DFT results

GW (G₀W₀@PBE) predicts that GaAl3O6 (R3) has a computed smallest valence-to-conduction band gap at the same k-point of 7.026 eV. Experiment gives GaAl3O6 (alloy, R-3c) a band gap of 7.88 eV (film, XPS energy-loss onset).

PBE gives a sheet of WTiMoS6 (uniaxially strained in-plane by +0.5%, normal to a shortest lattice vector) an in-plane lateral strain of -0.113 %.

PBE gives In2AlSb3 (I-4m2) an incompressibility of 39 GPa.

PBEsol gives Cu2InAlO4 (C2/m) (uniaxial [100] strain of +1%, laterally clamped) a strain energy of 1.141 meV atom⁻¹.

SevenNet-0 (machine-learned potential) gives Tl2Al2SO3 (R-3m) a stiffness matrix element C44 of 14.61 GPa, a Poisson's ratio from the Hill-averaged bulk and shear moduli of 0.349, a polycrystalline longitudinal elastic wave velocity vl of 4.213 km/s, an isotropic aggregate VS of 2.030 km/s and a Debye temperature (elastic) of 250.3 K.

LDA gives ZrPb2O6 (C222) (at 1.5 GPa) a computed band gap of 1.63 eV.

MACE-MPA-0+D3(BJ) (machine-learned potential) predicts that YBiTe3 (R3m) (-0.8% (0001) biaxial strain) has a volume of 32.9 Å3/atom.

PBEsol gives CdTiN2 (R-3m) (+0.8% (0001) biaxial strain) a strain energy of 1.786 meV atom⁻¹ and a mean biaxial stress (tension positive) of 3.282 GPa.

LDA predicts that WTiSSe3 (P3m1) (-4.5% (0001) biaxial strain, out-of-plane dimension fixed) has a computed band gap of 0.00 eV.

PET-MAD-S 1.6 (machine-learned potential) predicts that Sc2AgAl (F-43m) has a lowest zone-center optical phonon frequency (negative if imaginary) of 127.5 cm-1.

PBE+U gives Nd3Fe5HfO14 (P321) a heat of formation of -2.68 eV per atom.

r2SCAN gives Ag4Cu3Al (Pmm2) (+3% (100) biaxial strain) a volume of 15.3 Å3/atom.

rev-vdW-DF2 gives LiAuB2C2 (P-3m1) a D(E) averaged from about 0.2 eV below to about 0.2 eV above EF of 0.267 states/eV per atom.

PBEsol predicts that HfNb4C2N3 (R3m) (at 8 GPa) has a D(E) averaged from about 0.2 eV below to about 0.2 eV above EF of 0.317 states/eV per atom.

PBEsol gives Nb3V2N5 (R-3m) (at 6 GPa) a cell parameter a of 3.002 Å, a c of 36.66 Å, a ρ of 7.848 g/cm3, an avg. NN distance rNN of 2.100 Å, a shortest Nb–X distance (X in the first shell) of 2.161 Å and a maximum first-shell bond length around niobium of 2.166 Å.

PBE gives Na4BaN2 (I41/amd) a volume of 22.4 Å3/atom.